Compound	Space group	System	Method	Remark	Result	expt.
NbSeBr3	P2/c	neutral Nb interstitial, 40-atom cell	HSE06+SOC	doubtful	calculated maximum gap around the Fermi energy 0.972 eV; calculated gap between the highest occupied and lowest unoccupied levels 0.972 eV	-
KYIn2Cl6 (potassium yttrium indium chloride)	R3	Tl_{In} (site 2 of 2), 1 of 6 replaced	DFT (LDA)	-	calculated maximum gap around the Fermi energy 3.688 eV; calculated gap between the highest occupied and lowest unoccupied levels 3.688 eV	-
MgPb3Sn2Te6 (magnesium lead tin telluride)	P-1	S_{Te} (next to 3 Pb and 3 Sn), 1 of 18 replaced	DFT (LDA)	-	calculated maximum gap around the Fermi energy 0.681 eV; calculated gap between the highest occupied and lowest unoccupied levels 0.681 eV	-
Fr2AgSbCl6	Fm-3m	V_{Fr}^{0}, 30 atoms/cell	DFT-HSE06	-	calculated maximum gap around the Fermi energy 2.194 eV; calculated gap between the highest occupied and lowest unoccupied levels 0.000 eV	-
SrPb2Ti3O9	Pm	Nb substituting for Ti (site 2 of 3), 1 in 6	AM05+U	-	calculated maximum gap around the Fermi energy 2.440 eV; calculated gap between the highest occupied and lowest unoccupied levels 0.000 eV	-
ε-InSe	P-6m2	-	HSEsol	-	calculated maximum gap around the Fermi energy 1.046 eV; calculated gap between the highest occupied and lowest unoccupied levels 1.046 eV	band gap 1.31 eV (4 K, near-band-edge photoluminescence peak)
β-AgGaO2	-	-	DFT-HSE06	-	calculated maximum gap around the Fermi energy 1.857 eV; calculated gap between the highest occupied and lowest unoccupied levels 1.857 eV	band gap 2.18 eV (β, cristobalite structure)
Na2ZnGe2S6	Cc	-	DFT-HSE06	-	calculated maximum gap around the Fermi energy 3.517 eV; calculated gap between the highest occupied and lowest unoccupied levels 3.517 eV	band gap 3.25 eV
GaAlB2N4	P3m1	Ge_{Ga} (site 1 of 2), 12.5% Ge-doped	DFT-r2SCAN	-	calculated maximum gap around the Fermi energy 2.311 eV; calculated gap between the highest occupied and lowest unoccupied levels 0.000 eV	-
SrSm2Al2O7	I4/mmm	-	DFT-HSE06	doubtful: the run may have ended in a false, metastable or unconverged electronic or spin state	calculated maximum gap around the Fermi energy 1.699 eV; calculated gap between the highest occupied and lowest unoccupied levels 0.000 eV	-
SbTaO4	Pnna	N_{O} (2-fold site), 3.12% N-doped	SOGGA11-X	-	calculated maximum gap around the Fermi energy 3.871 eV; calculated gap between the highest occupied and lowest unoccupied levels 3.871 eV; net μ_spin per cell 1 μB; maximum local spin moment 0.572 μB	undoped SbTaO4 (phase not stated): band gap 3.7 eV (powder)
In3GaAl4P8	P3m1	neutral Ga-on-In antisite (site 1 of 3), 48-atom cell	DFT-HSE06	-	calculated maximum gap around the Fermi energy 1.740 eV; calculated gap between the highest occupied and lowest unoccupied levels 1.740 eV	-